First-principles data

Within r2SCAN, tetragonal LaOs₂Si₂ (I4/mmm) (wavelength: 633, thickness: 10) is found to have a smallest eigenvalue of the plasma frequency tensor of 3.47 eV, an optical reflectance for 633 nm light of 35 %, a −ε′/ε″ (633 nm) of 0.00, a CIE 1976 lightness (L*) of 68, a CIELAB a* of -4 and a b* value of -1. Within r2SCAN, trigonal dihafnium selenide (Hf₂Se) (P-3m1) is found to have a density ρ of 11.51 g/cc, an E_coh of 5.95 eV per atom and a density of states at the Fermi energy of 0.287 per eV per atom. marcasite-type ruthenium diantimonide was studied in r2SCAN, where its calculated Eg^dir equals 0.60 eV. Experiment gives RuSb2 (Pnnm) a smallest direct gap of 0.79 eV (orthorhombic marcasite-type, single crystal, along c, infrared reflectivity). Within r2SCAN, monoclinic NaCa₄(BO₃)₃ (Pm) is found to have an εs of 13. monoclinic antimony(III) iodide (SbI₃) (Cc) was studied in r²SCAN+rVV10, where its mean atomic volume equals 42 Å³ per atom. In the lab, SbI3 (R-3) shows a volume of 42.20 Å³/atom (diffraction). Within HSE06, TiO(SeO4) (P21/c) is found to have a calculated Eg^dir of 4.89 eV. Within r2SCAN, AgScMo2O8 (P-3m1) is found to have a density ρ of 4.20 g/cc, an energy relative to the most stable decomposition products of 24 meV atom⁻¹ and an E_coh of 5.66 eV per atom. Within r2SCAN, orthorhombic Sm₃SbO₇ (Cmcm) is found to have a density ρ of 7.47 g/cc. Within PBEsol, harmonic, monoclinic CsNbB₂O₆ (Cm) (element: Cs) is found to have a lowest Γ-point optical phonon frequency (PBEsol, negative if imaginary) of 48 cm⁻¹, a highest Γ-point phonon frequency without LO-TO splitting (PBEsol) of 1353 cm⁻¹, a lowest phonon frequency at cell-doubling q-points (PBEsol, negative if imaginary) of 12 cm⁻¹, a largest imaginary phonon frequency from PBEsol (shown as negative, 0 if none) of 0 cm⁻¹, a highest phonon frequency calculated with PBEsol of 1497 cm⁻¹ and an average phonon frequency (PBEsol) of 495 cm⁻¹. cubic LiPdPtBe (F-43m) was studied in r2SCAN, where its 300 K resistivity of 8-nm-wide square nanowires calculated with the r²SCAN functional equals 21.4 micro-ohm cm. orthorhombic Na₂BiSbS₄ (Ccc2) was studied in r2SCAN, where its density ρ equals 4.40 g/cc, its energy relative to the most stable decomposition products equals 7 meV atom⁻¹ and its E_coh equals 3.19 eV per atom. rhombohedral Na₃Cu₃P₂ (R-3m) was studied in r²SCAN+rVV10, where its εs equals 19. rhombohedral HoBiCd₂O₆ (R3) was studied in HSE06 (remark: 4f levels left out), where its calculated Eg^dir equals 2.64 eV. Within r2SCAN, monoclinic caesium diuranate (Cs₂U₂O₇) (C2/m) is found to have an elastic bulk modulus of 54 GPa, a shear modulus G of 21 GPa and a modulus of elasticity of 56 GPa. Within isotropic Eliashberg theory in r²SCAN, Tl3Sb (R-3c) is found to have a Tc obtained from the isotropic Eliashberg equations with the r²SCAN functional of 3.7 K. beta-NbPt₃ was studied in r2SCAN, where its mean atomic volume equals 16 Å³ per atom. As measured, it has a volume of 15.35 Å³/atom (diffraction).